First-principles data

| compound | space group | system | functional | remark | result | measured |
|---|---|---|---|---|---|---|
| cubic antiperovskite Ca3GeO | - | Pb substituting for Ca (PbCa), substituted fraction x = 1/21 | r²SCAN50 | - | calculated largest eigenvalue gap in the neighborhood of the Fermi level 2.572 eV; calculated E_gap (HOMO-LUMO) 2.572 eV | undoped Ca3GeO (Imma): band gap = 0.8 eV (powder, diffuse reflectance) |
| monoclinic LaB3O6 | C2/c | S substituting for O (SO) (site 1 of 3), substituted fraction x = 1/36 | PBEsol | doubtful: the cell isn't fully relaxed | calculated largest eigenvalue gap in the neighborhood of the Fermi level 4.011 eV; calculated E_gap (HOMO-LUMO) 4.011 eV | - |
| SrBi2S4 | R-3m | Sn substituting for Bi, 1 in 8 | DD-RSH-CAM | doubtful: the moment doesn't fit the electron count, so bands are partly filled on this k-mesh | calculated largest eigenvalue gap in the neighborhood of the Fermi level 0.698 eV; calculated E_gap (HOMO-LUMO) 0.000 eV; total spin magnetic moment of the cell 0.500 μB; maximum spin magnetic moment on a single atom 0.157 μB | - |
| wolframite-type NiMoO4 | - | Ta substituting for Ni (TaNi), substituted fraction x = 1/4 | HSE06 | not the ground state; doubtful | calculated largest eigenvalue gap in the neighborhood of the Fermi level 1.277 eV; calculated E_gap (HOMO-LUMO) 0.000 eV; total spin magnetic moment of the cell 3 μB; maximum spin magnetic moment on a single atom 1.682 μB | undoped NiMoO4 (P2/c): band gap = 1.7 eV (polycrystal, 295 K, optical reflectance edge) |
| monoclinic AgCd2GaSe4 | Pm | Al substituting for Ga (AlGa), substituted fraction x = 1/4 | HISS | - | calculated largest eigenvalue gap in the neighborhood of the Fermi level 0.427 eV; calculated E_gap (HOMO-LUMO) 0.427 eV | undoped AgCd2GaSe4 (phase not stated): band gap = 1.7 eV (293 K, approximate value) |
| orthorhombic ScGaAlN3 | Cmc21 | - | DD-r²SCANH | - | calculated largest eigenvalue gap in the neighborhood of the Fermi level 4.736 eV; calculated E_gap (HOMO-LUMO) 4.736 eV | - |
| corundum-type In2O3 | R-3c | P substituting for In (PIn), substituted fraction x = 1/16 | r²SCAN+rVV10 | - | calculated largest eigenvalue gap in the neighborhood of the Fermi level 1.143 eV; calculated E_gap (HOMO-LUMO) 0.761 eV | undoped In2O3 (corundum (α), R-3c): optical gap = 3.7 eV |
| monoclinic ordered Pb2SnS2.5Se0.5 | Pm | Br substituting for S (BrS) (site 1 of 5), substituted fraction x = 1/20 | HSE06 | - | calculated largest eigenvalue gap in the neighborhood of the Fermi level 0.273 eV; calculated E_gap (HOMO-LUMO) 0.000 eV | - |
| tetragonal ordered Mg0.5Zn0.5O | P4/nmm | - | HSE06 | - | calculated largest eigenvalue gap in the neighborhood of the Fermi level 3.848 eV; calculated E_gap (HOMO-LUMO) 3.848 eV | Mg0.5Zn0.5O (alloy): band gap = 4.5 eV (film, metastable solid solution) |
| monoclinic Zn3Ta2O8 | C2/c | H substituting for O (HO) (site 3 of 4), substituted fraction x = 1/16 | DSH | - | calculated largest eigenvalue gap in the neighborhood of the Fermi level 3.945 eV; calculated E_gap (HOMO-LUMO) 2.311 eV; total spin magnetic moment of the cell 1 μB; maximum spin magnetic moment on a single atom 0.418 μB | undoped Zn3Ta2O8 (C2/c): band gap = 4.5 eV (powder, UV-Vis diffuse reflectance) |
| rhombohedral Mn3PtS8 | R-3m | neutral Pt antisite on the S site (PtS) (next to 3 Mn), 24-atom supercell | HSE06 | - | calculated largest eigenvalue gap in the neighborhood of the Fermi level 0.521 eV; calculated E_gap (HOMO-LUMO) 0.521 eV; total spin magnetic moment of the cell 18 μB; maximum spin magnetic moment on a single atom 3.577 μB | - |
| monoclinic Ba3In2As4 | C2/m | - | HSE06 | - | calculated largest eigenvalue gap in the neighborhood of the Fermi level 0.564 eV; calculated E_gap (HOMO-LUMO) 0.564 eV | - |
| zircon (ZrSiO4) | - | Lu substituting for Zr (LuZr), substituted fraction x = 1/8 | r2SCAN | doubtful: the moment doesn't fit the electron count, so bands are partly filled on this k-mesh | calculated largest eigenvalue gap in the neighborhood of the Fermi level 5.144 eV; calculated E_gap (HOMO-LUMO) 0.000 eV | undoped ZrSiO4 (body-centred tetragonal, I41/amd): band gap = 6.5 eV (approximate) |
| tetragonal ordered AlAs0.75Sb0.25 | I-42m | Bi substituting for Sb (BiSb), substituted fraction x = 1/4 | M05 | - | calculated largest eigenvalue gap in the neighborhood of the Fermi level 2.548 eV; calculated E_gap (HOMO-LUMO) 2.548 eV | - |
| Y3ScO6 | R-3 | Al substituting for Sc (site 1 of 2), 1 in 4 | DD-r²SCANH | - | calculated largest eigenvalue gap in the neighborhood of the Fermi level 7.309 eV; calculated E_gap (HOMO-LUMO) 7.309 eV | - |
| monoclinic Ga4NP3 | Cm | S substituting for P (SP) (site 6 of 6), substituted fraction x = 1/12 | HSE06 | - | calculated largest eigenvalue gap in the neighborhood of the Fermi level 1.267 eV; calculated E_gap (HOMO-LUMO) 0.000 eV | - |